NbTa₂C₃(0 0 1) (I4/mmm, #139), t_film = 20.2 Å; PBE; surface energy 1.39 J/m²
magnesium tin nitride (MgSnN₂) (R3m, #160); HSE06; computed band gap 0.85 eV [experiment: MgSnN2 (alloy, Fm-3m): band gap = 2.3 eV]
Pb₃Si₂C (I4̄m2, #119), neutral lead vacancy (next to 4 Si), 30 atoms per supercell; r2SCAN+SOC; density of states within about 0.4 eV of the Fermi level 0.244 states/eV per atom
VSnS4 (P2/m); PBE+D3(BJ); mean spacing of the layers 5.414 Å
NiPd (R3̄m, #166); r²SCAN; net moment 0.57 μB per atom
Ta5NbN6 (P-62m), (10-10) surface, 4.5 Å film; rev-vdW-DF2; density of states within about 0.2 eV of the Fermi level 0.992 states/eV per atom
1T-platinum diselenide (P3̄m1, #164), -2% biaxial strain in the (0001) plane; PBE+D3(BJ); lattice constant a 3.696 Å; lattice constant c 4.961 Å [experiment: unstrained PtSe2 (trigonal, C6, P-3m1): a = 3.724, c = 5.062 Å]
rock-salt lead telluride; PBEsol; volume 34.8 Å³ per atom [experiment: volume = 33.60 Å³/atom (diffraction)]
HfZr3O8 (I-42m), Ta substituting for Zr (site 1 of 2), 1 in 12; RPBE; net spin moment of the cell 0.949 μB; largest spin moment on one atom 0.631 μB
GeBiSbSe₄ (R3m, #160), two-dimensional (2D) nanosheet, 1L; rev-vdW-DF2; mean distance to the nearest neighbour 2.806 Å; height between the outermost atoms 10.61 Å; lattice constant a 4.029 Å
BiSbTe₃ (C2/m, #12), two-dimensional (2D) nanosheet, 2L; HSE06; ionization potential 4.98 eV
SnFe₃(1 1 0) (Fm3̄m, #225), t_film = 4.2 Å; PBEsol; mean distance to the nearest neighbour 2.455 Å; distance between the film's outermost nuclei 2.897 Å; shortest distance between two atoms 2.368 Å
Sr2Sc2CAs2 (P-6m2), Ge substituting for C, 1 in 4; r²SCAN; substitution energy -1.66 eV
FeSi-type BeAu(0 0 1), t_film = 7.0 Å; PBE+SOC; work function 4.84 eV
chalcopyrite magnesium silicon phosphide(1 1 0), t_film = 4.1 Å; MACE-MPA-0 (machine-learned potential); surface energy 0.75 J/m²
ordered Sb₂Se₀.₅Te₂.₅ (P2/m, #10), two-dimensional (2D) nanosheet, 1L; r2SCAN+D3(BJ); ionization potential 5.02 eV
Nb₄Ta₂C₃ (P3̄m1, #164), manganese atom occupying a tantalum lattice site, 25% Mn doping; PBE; density of states within about 0.4 eV of the Fermi level 0.500 states/eV per atom; spin polarisation near the Fermi level 5.11 %
GeBi₂Te₄ (R3m, #160); LDA; bulk modulus 42 GPa
SnTi₂O₆ (C222, #21); PBEsol; computed band gap 3.53 eV
Ge3SnSi2N8 (Pm); r²SCAN; mean electron mass 0.31 electron masses
Ni2GeSi (Pmc21), (010) surface, 16.8 Å film; LDA; surface energy 2.40 J/m²
Zn₂MgTe₃(1 0 0) (Imm2, #44), t_film = 6.5 Å; WC; ionization potential 5.39 eV
TaN, (11-20) film, about 7 Å thick; LDA; density of states within about 0.2 eV of the Fermi level 0.546 states/eV per atom
InAl2Sb2As (P3m1), neutral Sb vacancy (next to 3 Al and 1 In), 24-atom cell; PBEsol; mean outward shift of the defect site's first shell of neighbours -0.200 Å; largest shift of a host atom 0.845 Å
SnZrSr₂O₆ (I4/m, #87); PBE; lattice constant a 5.790 Å; lattice constant c 8.339 Å
TaNbN (P4/nmm), (100) surface, 7.9 Å film; PBEsol (remark: doubtful: it includes the strain energy of another functional's geometry); surface energy 2.67 J/m²
Mg2Hg3STe4 (Cm), neutral S-on-Te antisite (site 2 of 4), 30-atom cell; LDA; computed widest gap near the Fermi level 0.408 eV; computed gap between filled and empty levels 0.408 eV
Nb₂LiNaO₆ (R3, #146), zinc atom occupying a lithium lattice site, substitution level 1/4; RPBE (remark: doubtful); net spin moment of the cell 0.004 μB; largest spin moment on one atom 0.001 μB
KTiPBr (R3m), (11-20) surface, 3.8 Å film; LDA; ionization potential 3.23 eV
Al₆ThLu (P6̄m2, #187); r2SCAN+SOC; density of states within about 0.4 eV of the Fermi level 0.282 states/eV per atom
WCaPbBaO₆ (I4̄, #82); r²SCAN; hole mass (harmonic mean over directions) 1.430 m_e
CdHgSTe(112̄0) (P3m1, #156), t_film = 8.7 Å; PBE; computed band gap 1.18 eV